{"formula": "Ba3NBi", "sg": "Pm-3m", "xc": "HSEsol", "calculated band gap [eV]": 0.5}
{"formula": "MnP-type PdSi", "sg": "Pnma", "xc": "PBE", "electronic density of states near the Fermi level (within about 0.2 eV) [states/eV per atom]": 0.273}
{"formula": "BaPbTi2O6", "sg": "P4/mmm", "xc": "PBEsol", "atomic volume [Å³/atom]": 12}
{"formula": "CaMg2Sb2", "sg": "P-3m1, #164", "case": "on the lattice of CaMg2Bi2", "xc": "HSE06@PBE", "calculated Eg (direct) [eV]": 1.823}
{"formula": "ZrTiS4", "sg": "P-4m2", "case": "at 8 GPa", "xc": "PBEsol", "volumetric strain [%]": -6.580}
{"formula": "InGaTeSe", "sg": "P2/m", "case": "at 2 GPa", "xc": "WC", "electronic density of states near the Fermi level (within about 0.4 eV) [states/eV per atom]": 0.372}
{"formula": "cubic SrSnO3", "sg": "Pm-3m", "xc": "PBEsol", "crystallographic density Dx [g/cc]": 6.284, "experimental value": "SrSnO3 (perovskite, Pnma): density = 6.434 g/cm³ (from unit-cell volume)"}
{"formula": "cotunnite-type BaI2", "xc": "PBEsol+D3(BJ)", "atomic volume [Å³/atom]": 39, "experimental value": "volume = 42.18 Å³/atom (diffraction)"}
{"formula": "ordered AlSe0.75S0.25", "sg": "P3m1, #156", "xc": "r2SCAN+D4", "ΔEf [eV atom⁻¹]": -0.9}
{"formula": "Cr2O3F", "sg": "Amm2, #38", "xc": "PBE+U", "unit-cell parameter a [Å]": 9.012, "b [Å]": 6.344, "cell parameter along the c axis [Å]": 6.676}
{"formula": "TiWGa6", "sg": "C2/m, #12", "xc": "PET-OMat-S (machine-learned potential)", "ΔEf [eV atom⁻¹]": -0.1}
{"formula": "Ba2ZrPbO6", "sg": "I4/m, #87", "case": "+1.6% biaxial strain in the (001) plane, other dimensions held", "xc": "PBEsol", "average nearest-neighbor distance ⟨dNN⟩ [Å]": 2.247, "shortest bond length from O to its first coordination sphere [Å]": 2.081, "first-shell O bond distance (max.) [Å]": 2.202}
{"formula": "AgCoAl", "sg": "I4mm, #107", "case": "+3% biaxial strain in the (001) plane", "xc": "PBEsol", "softest optical mode frequency at q = 0 (negative if unstable) [cm^-1]": 138.7}
{"formula": "ordered Ba0.5Sr0.5TiSe3", "sg": "P4/mmm, #123", "case": "at 8 GPa", "xc": "MACE-MPA-0 (machine-learned potential)", "atomic volume [Å³/atom]": 23}
{"formula": "fcc Ca", "xc": "PBEsol", "crystallographic density Dx [g/cc]": 1.636, "average nearest-neighbor distance ⟨dNN⟩ [Å]": 3.860, "unit-cell parameter a [Å]": 5.459, "⟨d⟩ from the Ca site to its 12 NNs [Å]": 3.860, "experimental value": "density = 1.55 g/cm³ (fc cubic, 293 K), a = 5.588 Å (α, cF4, 298 K)"}
{"formula": "LaYAl2O6", "sg": "Imm2, #44", "xc": "PBE", "crystallographic density Dx [g/cc]": 5.805, "average nearest-neighbor distance ⟨dNN⟩ [Å]": 1.998, "unit-cell parameter a [Å]": 5.341, "b [Å]": 7.552, "cell parameter along the c axis [Å]": 5.358, "⟨d⟩ from the Y site to its 5 NNs [Å]": 2.351}
{"formula": "Fe3NiB4", "sg": "Cm", "case": "+0.5% uniaxial strain along [100]", "xc": "PBE", "atomic volume [Å³/atom]": 8}
{"formula": "ordered Sn0.5Ge0.5Si2N4", "sg": "Pm, #6", "case": "-3% uniaxial strain along [001]", "xc": "PBEsol", "elastic strain energy [meV per atom]": 6.792, "uniaxial stress σ (positive in tension) [GPa]": -5.900}
{"formula": "ordered NaBr0.75Cl0.25", "sg": "Pm-3m, #221", "xc": "PBE", "ΔEf [eV atom⁻¹]": -1.7}
{"formula": "InSbSe3", "sg": "R3m, #160", "case": "at 2 GPa", "xc": "PBEsol", "calculated band gap [eV]": 0.0, "experimental value": "InSbSe3 (α, orthorhombic) at ambient pressure: band gap = 1.1 eV"}
{"formula": "ordered W0.75Mo0.25S2", "sg": "P-6m2, #187", "case": "-2.25% biaxial strain in the (0001) plane", "xc": "GFN1-xTB (tight binding)", "atomic volume [Å³/atom]": 16}
{"formula": "LuScO3", "sg": "P3m1, #156", "xc": "PET-OMat-S (machine-learned potential)", "remark": "doubtful: the cell is unstable against strain in DFT", "second-order elastic constant C11 [GPa]": 263.5, "second-order elastic constant C12 [GPa]": 152.5, "second-order elastic constant C13 [GPa]": 105.4, "second-order elastic constant C33 [GPa]": 184.3, "second-order elastic constant C44 [GPa]": 79.00}
{"formula": "ordered GaTe0.5S0.5", "sg": "Fmmm, #69", "xc": "SCAN", "remark": "doubtful: the gap is so narrow that the bands may be crossed or inverted", "calculated band gap [eV]": 0.0}
{"formula": "Li2SbOF5", "sg": "P31", "case": "+1.6% biaxial strain in the (0001) plane, other dimensions held", "xc": "MACE-MPA-0 (machine-learned potential)", "elastic strain energy [meV per atom]": 1.447, "mean biaxial stress (tension positive) [GPa]": 1.155}
{"formula": "ordered Hg0.25Zn0.75S0.5Se0.5", "sg": "P3m1, #156", "xc": "PBE", "directionally averaged hole effective mass (harmonic mean) [m0]": 0.237}
{"formula": "CaF2-type CoSi2", "case": "-4.5% biaxial strain in the (001) plane, other dimensions held", "xc": "LDA", "softest optical mode frequency at q = 0 (negative if unstable) [cm^-1]": 377.7}
{"formula": "In2Ga4P5As", "sg": "Cm, #8", "xc": "PBE+D3(BJ)", "conduction-band effective mass [m0]": 0.11}
{"formula": "vacancy-ordered double perovskite K2PtBr6", "sg": "Fm-3m, #225", "case": "+3% biaxial strain in the (001) plane", "xc": "PBEsol", "elastic strain energy [meV per atom]": 3.483, "mean biaxial stress (tension positive) [GPa]": 0.555}
{"formula": "Nb4CN3", "sg": "Pmm2, #25", "case": "+2.25% shear strain between [100] and [001]", "xc": "PBE", "electronic density of states near the Fermi level (within about 0.4 eV) [states/eV per atom]": 0.322, "elastic strain energy [meV per atom]": 3.496, "shearing stress [GPa]": 4.418}
{"formula": "NbWCN", "sg": "P3m1, #156", "xc": "PBEsol", "remark": "doubtful: it includes the strain energy of another functional's geometry", "ΔEf [eV atom⁻¹]": -0.7}
{"formula": "double perovskite Ba2ScNbO6", "sg": "Fm-3m, #225", "xc": "PBE", "ΔEf [eV atom⁻¹]": -3.1}
{"formula": "Bi2OSCl2", "sg": "P-4m2, #115", "case": "on the lattice of Bi2OSBr2", "xc": "HSE03", "calculated band gap [eV]": 1.9}